Computed values

DFT-r2SCAN run on Pt5Cu2Al7 (Cmmm, #65), under biaxial strain of -0.8% in the (001) plane finished: mean atomic volume = 13.9 Å³/atom
optPBE-vdW run on Cs2LiScCl6 (Fm-3m, #225) finished: mean atomic volume = 27.5 Å³/atom [observed: Cs2LiScCl6 (R-3m): volume = 27.66 Å³/atom (diffraction)]
DFT-HSE06 run on FePO4 (I41/a, #88), at 6 gigapascals finished: mean atomic volume = 8.9 Å³/atom [observed: FePO4 (P3121) at ambient pressure: volume = 13.94 Å³/atom (diffraction)]
WC run on CN (Pnnm, #58) finished: mean atomic volume = 6.1 Å³/atom
MACE-MPA-0 (machine-learned potential) run on CoCu5 (P2/m, #10) finished: mean atomic volume = 11.8 Å³/atom
PET-OMat-S+D3(BJ) (machine-learned potential) run on ordered In0.125Ga0.875Se0.875S0.125 (P3m1, #156) finished: mean atomic volume = 24.7 Å³/atom
DFT-PBEsol run on ordered ZnS0.25Se0.75 (Pmc21, #26) finished: mean atomic volume = 21.6 Å³/atom
DFT-PBEsol run on CeNi2Al3 (P6/mmm, #191) finished: mean atomic volume = 15.8 Å³/atom
EAM (force field) run on ε-Co (P4132, #213), under biaxial strain of -2.4% in the (001) plane finished: mean atomic volume = 11.3 Å³/atom [observed: unstrained Co (Fm-3m): volume = 11.17 Å³/atom (diffraction)]
EAM (force field) run on TaCo2Al5 (I4/mmm, #139) (remark: doubtful: it relaxed to a cell whose proportions differ from the given one's by over 8%) finished: mean atomic volume = 15.1 Å³/atom
PET-MAD-S 1.6 (machine-learned potential) run on ordered PbHgSe0.5Te1.5 (Pmm2, #25) finished: mean atomic volume = 30.5 Å³/atom
rev-vdW-DF2 run on TaSn2SSe5 (P3m1, #156), under biaxial strain of -1.5% in the (0001) plane finished: mean atomic volume = 23.8 Å³/atom
DFT-HSE06 run on MnRh5Cu2 (I4/mmm, #139), under biaxial strain of +0.8% in the (100) plane finished: mean atomic volume = 13.5 Å³/atom
DFT-PBEsol run on AuSnSb (F-43m, #216) finished: mean atomic volume = 25.3 Å³/atom
MS0 run on B2 TiAu (Pm-3m), at 5 GPa finished: mean atomic volume = 16.5 Å³/atom [observed: TiAu (Pm-3m) at ambient pressure: volume = 17.23 Å³/atom (diffraction)]
DFT-PBEsol run on NpNi2Si2 (I4/mmm, #139) finished: mean atomic volume = 14.4 Å³/atom
DFT-PBEsol run on CdF2 (Pnma, #62) finished: mean atomic volume = 12.1 Å³/atom [observed: CdF2 (Fm-3m): volume = 13.03 Å³/atom (diffraction)]
DFT (LDA) run on Sc2S2Se (R-3m, #166) finished: mean atomic volume = 21.0 Å³/atom
DFT-PBEsol run on Ga2AlAs3 (Cmc21), -0.5% uniaxial strain along [100] finished: mean atomic volume = 22.9 Å³/atom
DFT-HSE06 run on La4Y2Ge3Se3 (C2/m) finished: mean atomic volume = 28.3 Å³/atom
PET-OMAD-S (machine-learned potential) run on Si (Ia-3), +1.5% uniaxial strain along [110] finished: mean atomic volume = 18.1 Å³/atom [observed: unstrained Si (Ia-3): volume = 18.26 Å³/atom (diffraction)]
EAM (force field) run on Ti2CoAl2 (R3m, #160) finished: mean atomic volume = 16.1 Å³/atom
DFT-HSE06 run on TaZn2 (Fd-3m, #227) finished: mean atomic volume = 14.8 Å³/atom
DFT-PBEsol run on Nb2Co3Cu (R-3m, #166) finished: mean atomic volume = 12.5 Å³/atom